At the GLLB-SC level, RbCu2VS4 in Ama2 (on the r2SCAN structure) shows a calculated E_gap of 1.90 eV. Experiment gives RbCu2VS4 (Ama2) a band gap of 1.45 eV (optical measurement). At the G₀W₀@r²SCAN with spin-orbit coupling level, MnPS3 in C2/m (on the r2SCAN+rVV10 structure) shows a calculated E_gap of 3.12 eV. Experiment gives MnPS3 (C2/m) a band gap of 3.0 eV. At the r²SCAN0 level, chalcopyrite CdGeP₂ shows a calculated E_gap of 2.64 eV. Measurements on it find a band gap of 1.72 eV. At the G₀W₀@HSE06 level, MnGeP₂ chalcopyrite (r2SCAN-optimized structure) shows a calculated E_gap of 2.02 eV. According to DD-r²SCANH with spin-orbit coupling, AgBiP2S6 in P-1 (on the r2SCAN+rVV10 structure) has a calculated E_gap of 1.75 eV. In experiments on AgBiP2S6 (P-1), the band gap is 1.7 eV (powder, 295 K, diffuse reflectance). According to mBJ, α-BeO (r2SCAN-optimized structure) has a calculated E_gap of 9.70 eV. When it is measured, the band gap is 10.6 eV (wurtzite). At the r²SCAN+D4 level, baghdadite (ZrCa₃Si₂O₉) shows a calculated E_gap of 5.24 eV. According to r2SCAN meta-GGA, SbSeI in Pnma has a calculated E_gap of 1.68 eV. Measurements on SbSeI (Pnma) find a band gap of 1.7 eV. According to revTPSS, MoVO₅ in P4/n has a calculated E_gap of 0.21 eV. In experiments on it, the band gap is 1.6 eV (photoacoustic spectroscopy). According to GGA-PBEsol, cubic elpasolite MnKCs₂F₆ has a calculated E_gap of 0.28 eV. According to HSE06+D3, Mn₃Sm₂Sb₄S₁₂ in C2/m (remark: D3 may have made this false; 4f levels left out) has a calculated E_gap of 1.53 eV. When it is measured, the optical gap is 1.5 eV. At the HSEsol level, BaY2ZnO5 in Pnma shows a calculated E_gap of 4.68 eV. At the QSGW level, double perovskite Ba2MgWO6 in Fm-3m (on the r2SCAN structure) shows a calculated E_gap of 5.87 eV. At the HSE06 hybrid DFT level, delafossite InCuO₂ shows a calculated E_gap of 1.71 eV. At the vdW-DF-cx level, Cs2AgVS4 in Fddd shows a calculated E_gap of 1.41 eV. According to r²SCAN0, trigonal Se in P3₂21 has a calculated E_gap of 3.08 eV. In the lab, it shows a band gap of 1.8 eV (298 K). According to PBE0, chalcopyrite InCuS₂ in I-42d has a calculated E_gap of 1.94 eV. In experiments on it, the band gap is 1.5 eV (chalcopyrite). At the PBE0 level, W₂Na₂O₇ in Cmce shows a calculated E_gap of 6.33 eV. At the r2SCAN meta-GGA level, Cs2HgCl4 in Pnma shows a calculated E_gap of 3.45 eV. At the DD-r²SCANH with spin-orbit coupling level, orthorhombic PdSe2 in Pbca (on the r2SCAN structure) shows a calculated E_gap of 0.77 eV. In experiments on it, the band gap is 0.4 eV (distorted pyrite-type orthorhombic). According to G₀W₀@r²SCAN, Li₂WO₆Te in P2₁/c (r2SCAN-optimized structure) has a calculated E_gap of 5.85 eV. At the QSGW level, corundum-type Ta₂Mg₄O₉ (r2SCAN-optimized structure) shows a calculated E_gap of 8.22 eV. According to r²SCAN with its own U and V, NiTa₂S₅ in Cmcm (structure relaxed with r2SCAN+rVV10) has a calculated E_gap of 0.64 eV. Experimentally, it has a band gap of 0.27 eV (orthorhombic layered Cmcm, single crystal, infrared spectroscopy). According to G₀W₀@r²SCAN, plus r²SCAN's shift by spin-orbit coupling, B2 CsCl (structure relaxed with r2SCAN+rVV10) has a calculated E_gap of 8.34 eV. Experimentally, it has a band gap of 8.3 eV (CsCl type, mostly low-temperature values).